Calculated properties

crystal & space group & functional & result & experimental value \\
\hline
Bi3AsTe6 & R3m & r2SCAN+D4 & ρ$_{calc}$ 7.26 g/cc; energy relative to competing phases 22 meV/atom & - \\
Ruddlesden-Popper strontium orthotitanate & I4/mmm & r2SCAN meta-GGA & mean atomic volume 13.6 Å³/atom & volume 13.58 Å³/atom (diffraction) \\